Q: What does HSEsol give for cubic double perovskite Ba2O6TaY?
A: The formation energy per atom is -3.38 eV atom⁻¹.

Task: estimate the revPBE result for O20P5Rb3Ti3 in Pca21, No. 29.
Answer: formation energy per atom -2.38 eV atom⁻¹

Task: estimate the rVV10 result for argyrodite Ag8GeS6 (remark: it relaxed far from the starting structure).
Answer: formation energy per atom -0.15 eV atom⁻¹
In the lab, it shows a formation enthalpy of -287.9 kJ/mol (powder, 298 K, EMF with Ag4RbI5 solid electrolyte).

Q: What does hybrid DFT (HSE06) give for BiPS4 in Ibca?
A: The formation energy per atom is -0.33 eV atom⁻¹.

Q: What does RPA give for CuAl2-type FeGe2 (structure relaxed at the r²SCAN level)?
A: The formation energy per atom is 0.02 eV atom⁻¹.

Task: estimate the hybrid DFT (HSE06) result for BiP2S7Tl2 in C2/c, No. 15.
Answer: formation energy per atom -0.43 eV atom⁻¹

Task: estimate the PET-OMATPES (a learned potential that was trained on r2SCAN), at its own relaxed structure and not DFT's result for Ni2MnIn in Fm-3m.
Answer: formation energy per atom -0.24 eV atom⁻¹
In experiments on it, the formation enthalpy is -97.99 kJ/mol (298 K, direct reaction calorimetry).

Q: What does B3LYP give for AuCl3 in P21/c, No. 14 (remark: it relaxed far from the starting structure)?
A: The formation energy per atom is -0.34 eV atom⁻¹.
As measured, AuCl3 (P21/c) has a formation enthalpy of -115.1 kJ/mol (298 K).